Compound; Symmetry; System; Functional; Remark; Result; observed
GeSi7; #31; neutral Si_i center, supercell size: 32 atoms, chemical potential limit: Si-rich; LDA; doubtful: it includes the strain energy of another functional's geometry; defect formation enthalpy ΔHf 3.22 eV; -
Co3PtNi2; #156; (11-20)-oriented surface, 6.4 Å thick film; PBEsol; -; "density of electronic states g(E) within roughly 0.2 eV on either side of the Fermi level 1.223 states/eV per atom; spin polarization P close to the Fermi level -70.31 %; maximum atom-resolved spin moment 1.976 μ_B"; -
InGaSSe; #156; -; LDA; -; CBM effective mass 0.14 mₑ; -
AgPS; #62; (100)-oriented surface, 17.7 Å thick film; HSE06; -; "average nearest-neighbour interatomic distance 2.189 angstrom; film thickness (nucleus to nucleus) 15.93 angstrom; minimum distance between any two atoms 2.060 angstrom"; -
Zr2SSe3; #2; -; PET-MAD-S 1.6 (machine-learned potential); doubtful: it includes the strain energy of another functional's geometry; heat of formation -1.63 eV/atom; -
Al2BAs3; #44; (010)-oriented surface, 11.4 Å thick film; LDA; -; γ_surf 1.14 J/m^2; -
Sc4Pb3Ge5; #8; -; PBEsol; -; heat of formation -0.42 eV/atom; -
CaMgPt2Al; -; (100) film, about 10 Å thick, with In for the outermost Al; HSE06; -; work function φ 3.76 eV; -
ZnTiNb2O8; #3; Cd_Zn center, substitution level 1/4; PBEsol; -; substitutional energy 0.72 eV; -
Sr3InAlSi2; #44; (100)-oriented surface, 8.5 Å thick film; HSE12; -; calculated energy band gap 0.00 eV; -
NbAs2; #12; -; PBEsol+DMFT; -; "largest screened d-shell local moment in the paramagnetic phase 0.040 μ_B; largest instantaneous d-shell magnetic moment 1.710 μ_B"; -
Mg2RuPt9; #123; Co_Ru center, substitution level 1/4; r2SCAN; doubtful: the cells may be in different spin or electronic states, so their differences needn't come from the stated change; substitutional energy -1.41 eV; -
TaW2MoN4; P-6m2; (11-20) surface, 5.7 Å film; r2SCAN; -; density of electronic states g(E) within roughly 0.2 eV on either side of the Fermi level 0.456 states/eV per atom; -
Sr2SnO4; P42/ncm; Au substituting for Sn, 1 in 4; HSE06; doubtful; "calculated largest energy gap near the Fermi level 0.951 eV; calculated ε(lowest unoccupied) − ε(highest occupied) 0.951 eV; total spin magnetic moment of the cell 1 μ_B"; undoped Sr2SnO4 (Cmce): optical gap = 4.6 eV (roughly, at an unstated temperature, by optical absorption)
rosiaite (PbSb2O6); -; -; PBEsol; -; "Hill-averaged shear modulus GH 45.91 GPa; Hill Young's modulus EH 119.8 GPa; C11 227.4 GPa; C12 113.3 GPa; C13 60.19 GPa; C33 102.3 GPa"; -
Ta2W3Mo2; C2/m; Hf substituting for Ta, 1 in 8; vdW-DF3-opt1; doubtful: it includes the strain energy of another functional's geometry; substitutional energy 0.57 eV; -
LaAlSe2; #26; -; r2SCAN; -; calculated energy band gap 0.54 eV; -
Rb2ReBr6; #225; neutral Re_i center, simulation box of 36 atoms; PBEsol; not the ground state; "total spin magnetic moment of the cell 9 μ_B; maximum atom-resolved spin moment 1.908 μ_B"; -
NaCl-type SnSe; -; As_Se center, substitution level 1/16; r2SCAN; -; calculated ε(lowest unoccupied) − ε(highest occupied) 0.000 eV; -
CuBiSF2; Cmcm; (110) surface, 3.7 Å film; HISS+SOC; -; ionization potential 7.03 eV; -
BaOsBiO6; P312; neutral H interstitial, 27-atom cell, from the pure elements; AM05; doubtful: it includes the strain energy of another functional's geometry; defect formation enthalpy ΔHf 1.40 eV; -
RbReO4; I41/a; (001) surface, 13.0 Å film; PBEsol; -; calculated smallest direct gap 4.290 eV; -
Ti2VSi3; #38; (010)-oriented surface, 5.6 Å thick film; r2SCAN; -; density of electronic states g(E) within roughly 0.2 eV on either side of the Fermi level 0.640 states/eV per atom; -
Cs2SnCl3Br; #107; -; r2SCAN+SOC; -; CBM effective mass 0.27 mₑ; -